{"formula": "Rb2CrMnF10", "sg": "Pmc21", "xc": "PBE+U", "E_f [eV/atom]": -2.83}
{"formula": "VNiSi", "sg": "F-43m", "xc": "DFT-PBE", "second-order elastic constant C12 [GPa]": 129.9, "second-order elastic constant C44 [GPa]": 86.01, "highest spin moment of any atom [Bohr magnetons]": 0.807}
{"formula": "La2Au4CdGe", "sg": "R-3m", "xc": "SevenNet-l3i5 (machine-learned potential)", "remark": "doubtful: it relaxed to a cell whose proportions differ from the given one's by over 8%", "second-order elastic constant C44 [GPa]": 4.99}
{"formula": "Hf2ZrCN2", "sg": "I4/mmm", "xc": "DFT-PBE", "remark": "doubtful: it includes the strain energy of another functional's geometry", "E_f [eV/atom]": -1.49}
{"formula": "LuSBr", "case": "2D sheet", "xc": "DFT (LDA)", "VBM depth below vacuum [eV]": 6.89}
{"formula": "1T-SnSe2", "xc": "PBE+D3(BJ)", "remark": "without LO-TO splitting", "maximum zone-center phonon frequency (no LO-TO splitting) [cm⁻¹]": 240}
{"formula": "In2SeS", "sg": "P-3m1", "xc": "PET-OMAD-S+D3(BJ) (machine-learned potential)", "remark": "without LO-TO splitting", "maximum zone-center phonon frequency (no LO-TO splitting) [cm⁻¹]": 287}
{"formula": "calcite-type NiCO3", "case": "-0.5% (0001) biaxial strain", "expt.": "NiCO3 (R-3c): ordered moment 1.9 μB (for Ni, at 4.5 K, by neutron diffraction, on a powder)", "xc": "WC", "highest spin moment of any atom [Bohr magnetons]": 1.541}